Computed values

ZnRh2In in Fm-3m by vdW-DF-cx → volume 15.0 A^3/atom
ZrRhSi in Pnma, no. 62 by r²SCAN → volume 16.0 A^3/atom
Rh<sub>5</sub>Ni in P4/mmm, no. 123 by r²SCAN → volume 13.2 A^3/atom
TaMoRu4Rh2 in P4/mmm by PBEsol → volume 14.0 A^3/atom
ZrTi<sub>3</sub>Au<sub>4</sub>Al<sub>4</sub> in C2/m, no. 12 by r²SCAN → volume 16.8 A^3/atom
W in P6/mmm, no. 191 by GFN1-xTB (tight binding) → volume 17.6 A^3/atom; vs experimental value: W (Im-3m): volume = 15.85 Å³/atom (298 K, diffraction)
Hf<sub>4</sub>ZnGeC<sub>2</sub> in P-6m2, no. 187 by r²SCAN → volume 16.1 A^3/atom
BaIrCuZn in R3m, no. 160 by r²SCAN → volume 22.8 A^3/atom
Ba<sub>4</sub>TeSe<sub>3</sub> in R-3m, no. 166 by PBEsol → volume 36.7 A^3/atom
Pd<sub>9</sub>Ag<sub>2</sub>Au in P-3m1, no. 164 by r²SCAN → volume 15.5 A^3/atom
perovskite SrFeO<sub>3</sub>, uniaxial strain ε = +3% along [001] by r2SCAN+rVV10 → volume 11.3 A^3/atom
AlTe in Fm-3m, no. 225 by r2SCAN+D3(BJ) → volume 24.4 A^3/atom
CrHfAs2 in P-3m1, +1% biaxial strain in the (0001) plane by N12 → volume 17.0 A^3/atom
NiCu<sub>2</sub>Al<sub>4</sub> in I4/mmm, no. 139 by MACE-MPA-0 (machine-learned potential) → volume 14.2 A^3/atom
Ti<sub>6</sub>InSi in P-6m2, no. 187 by MS2 → volume 16.6 A^3/atom
Cu<sub>2</sub>CdSnS<sub>2</sub>Se<sub>2</sub> in Fmm2, no. 42 by PET-MAD-S 1.6 (machine-learned potential) → volume 22.8 A^3/atom
Y<sub>3</sub>As<sub>2</sub>Bi in P-3m1, no. 164, (0001) in-plane biaxial strain of +1.6% by PET-OMat-S (machine-learned potential) → volume 27.4 A^3/atom
Ta<sub>2</sub>VSiC<sub>4</sub> in P3m1, no. 156 by OFR2 → volume 12.5 A^3/atom
In2AlGaSbAs3 in Cm by SevenNet-0+D3(BJ) (machine-learned potential) → volume 27.0 A^3/atom
LaCuAuGe<sub>2</sub> in F222, no. 22 by HSEsol → volume 19.0 A^3/atom
Cd<sub>2</sub>HgS<sub>2</sub>Te in Imm2, no. 44, (010) in-plane biaxial strain of +1.5% by PET-OMat-S (machine-learned potential) → volume 30.0 A^3/atom
HgTe in F-43m by WC → volume 34.8 A^3/atom; vs experimental value: volume = 33.85 Å³/atom (diffraction)
LuCu<sub>4</sub>Ga in Cmmm, no. 65 by PET-OMAD-S (machine-learned potential) → volume 14.4 A^3/atom
TaTi<sub>3</sub>C<sub>4</sub> in Pm-3m, no. 221 by r2SCAN+SOC → volume 10.4 A^3/atom